Computed values

| Formula | Symmetry | System | Theory | Remark | Result | experimental value |
|---|---|---|---|---|---|---|
| orthorhombic Gd2PtNiP2 | Pmc2_1 | - | PBE+U | - | largest atomic spin magnetic moment 6.920 μB | - |
| cubic RuNiSi | F-43m | keeping the CoNiSi lattice | WC | - | largest atomic spin magnetic moment 0.000 μB | - |
| orthorhombic GdScO3 | - | (001)-plane biaxial strain: +2% | LAK | - | largest atomic spin magnetic moment 6.708 μB | - |
| cubic CoGa2O4 | Fd-3m | +2% [110] uniaxial strain | DFT (PBEsol) | - | largest atomic spin magnetic moment 2.448 μB | - |
| monoclinic EuZnAlP2 | P2/m | - | DFT (PBE) | - | largest atomic spin magnetic moment 6.553 μB; ΔE relative to the P21/m configuration -2.480 meV/atom | - |
| hexagonal InMnO3 | P6_3/mmc | FM spin arrangement | HSE03 | - | largest atomic spin magnetic moment 3.311 μB | InMnO3 (hexagonal manganite, P63cm): ordered moment 3.25 μB (for Mn, 1.5 K, neutron powder diffraction) |
| tetragonal BiTlCo2O6 | P4mm | - | r2SCAN meta-GGA | - | largest atomic spin magnetic moment 2.840 μB | - |
| tetragonal InVNbO6 | P4_2nm | - | PBE+U | - | largest atomic spin magnetic moment 1.030 μB | - |
| wolframite NiWO4 | - | ↑↓↑↓ spin stacking of (001) planes | SCAN | - | largest atomic spin magnetic moment 1.666 μB | NiWO4 (P2/c): ordered moment 2.25 μB (single crystal, for Ni, single-crystal neutron diffraction) |
| monoclinic AgPd2CrO4 | C2/c | - | r2SCAN meta-GGA | - | largest atomic spin magnetic moment 1.540 μB | - |
| orthorhombic HFeSe2 | Pnnm | +2.4% biaxial strain in (001), no Poisson relaxation | PW91 | - | largest atomic spin magnetic moment 1.085 μB | - |
| rhombohedral Sr3LaFeO6 | R-3c | - | r2SCAN meta-GGA | - | largest atomic spin magnetic moment 4.040 μB | - |
| KMnF3 | Pm-3m | on the lattice of KCuF3 | DFT-LDA | - | largest atomic spin magnetic moment 4.020 μB | unstrained KMnF3 (perovskite, Pm-3m): ordered moment 5.1 μB (for Mn, neutron diffraction) |
| hexagonal Ni2Te3O9 | P6_3/m | - | r2SCAN meta-GGA | - | largest atomic spin magnetic moment 1.270 μB | - |
| trigonal Mn2Sb2O5 | P-3m1 | at 1.5 gigapascals | rev-vdW-DF2 | - | largest atomic spin magnetic moment 4.388 μB | - |
| rhombohedral Mn2NiMoO6 | R3 | - | PBE+U | - | largest atomic spin magnetic moment 4.580 μB | - |
| monoclinic MnFe4O7 | C2/c | - | PBE+U | - | largest atomic spin magnetic moment 4.600 μB | - |
| monoclinic BiFeTa2O8 | Cm | uniaxial strain ∥ [010]: +2%, transverse dimensions constant | PBE+U | - | largest atomic spin magnetic moment 4.226 μB | - |
| orthorhombic MnTlF5 | Pnma | - | r2SCAN meta-GGA | - | largest atomic spin magnetic moment 4.530 μB | - |
| tetragonal La3FeAl2O9 | P4/mmm | - | r2SCAN meta-GGA | doubtful | largest atomic spin magnetic moment 2.184 μB | - |
| orthorhombic FeSbO4 | F222 | (100)-plane biaxial strain: +0.8% | DFT (PBE) | - | largest atomic spin magnetic moment 3.605 μB; E(ε) − E(0) 1.480 meV/atom; mean biaxial stress (tension positive) 2.305 GPa | - |
| rutile-type NiF2 | - | - | HSE06 hybrid DFT | not the ground state | largest atomic spin magnetic moment 1.812 μB | ordered moment 1.99 μB (for Ni, at a low temperature) |
| orthorhombic MnNi2Cu | Cmmm | - | DFT-LDA | - | largest atomic spin magnetic moment 2.603 μB | - |
| hexagonal BaMn3Ni6P5 | P6_3/mmc | - | DFT (PBE) | - | largest atomic spin magnetic moment 0.000 μB | - |